Calculated properties

Au5Ag6Cu (001) (Immm, no. 71), t_film = 6.0 Å / r2SCAN / computed energy band gap: 0.00 eV
Ru3CuAl2 (10-10) (P-3m1, no. 164), t_film = 14.5 Å / HSE12s / computed energy band gap: 0.00 eV
B2 LaIn / HSE06 / computed energy band gap: 0.00 eV
Na3MoO3F3 (R3, no. 146) / HSE06 / computed energy band gap: 5.69 eV
MgAg5Ga6 (C2/m) / HISS / computed energy band gap: 0.00 eV
MgTe (100) (P42/mnm, no. 136), t_film = 11.6 Å / HSEsol / computed energy band gap: 3.35 eV; vs lab value: bulk MgTe (F-43m): band gap = 3.5 eV (quoted in the Experimental column of Table 1)
KNa2VSe4 (100) (I-42m, no. 121), t_film = 11.2 Å / HSE06 / computed energy band gap: 1.94 eV
Na2Li2PbSb2 (0001) (R-3m, no. 166), t_film = 8.4 Å / optB88-vdW / computed energy band gap: 0.74 eV
monoclinic AlNbO4 (001), t_film = 12.3 Å / PBEsol / computed energy band gap: 3.32 eV
Na2AlScSe4 (P2/m, no. 10) / HSE06 / computed energy band gap: 1.77 eV
Ba5Ca (Amm2, no. 38) / PBEsol / computed energy band gap: 0.00 eV
BaMnRuP2 (100) (I-4m2, no. 119), t_film = 3.9 Å / PBEsol+DMFT / computed energy band gap: 0.00 eV
Fe6SiGe2 (P-62m, no. 189) / HSE06 / computed energy band gap: 0.00 eV
CaAg4Sb (F-43m) / r²SCAN+SOC / computed energy band gap: 0.00 eV
Sr2Fe2OSe2F2 (100) (I4/mmm, no. 139), t_film = 8.0 Å / HSEsol (remark: doubtful: the run may have ended in a false, metastable or unconverged electronic or spin state) / computed energy band gap: 0.00 eV
InAlPAs (Cm, no. 8) / sX-LDA / computed energy band gap: 1.43 eV
GaAl2BN4 (100) (I-4, no. 82), t_film = 6.3 Å / HSE06 (remark: doubtful: a missing or small moment may come from starting with too little spin, or none) / computed energy band gap: 0.24 eV
TiMoSi (001) (Pnma, no. 62), t_film = 8.0 Å / HISS / computed energy band gap: 0.00 eV
Y2PtGa2 (C2/m), (010) surface, 8.5 Å film / LDA / computed energy band gap: 0.00 eV
KTl2Br3 (Immm), (010) surface, 16.4 Å film / PBEsol / computed energy band gap: 2.87 eV
Zr4CuC2N (11-20) (R-3m, no. 166), t_film = 6.6 Å / HISS / computed energy band gap: 0.00 eV
MgCd4Se5, (010) film, about 9 Å thick ({110} on the underlying cubic axes) / HSE06 / computed energy band gap: 2.55 eV
Ca2MgNi2 (100) (Immm, no. 71), t_film = 10.3 Å / PBEsol / computed energy band gap: 0.00 eV
Ge2C (100) (I-4m2, no. 119), t_film = 3.5 Å / HSE06 / computed energy band gap: 0.00 eV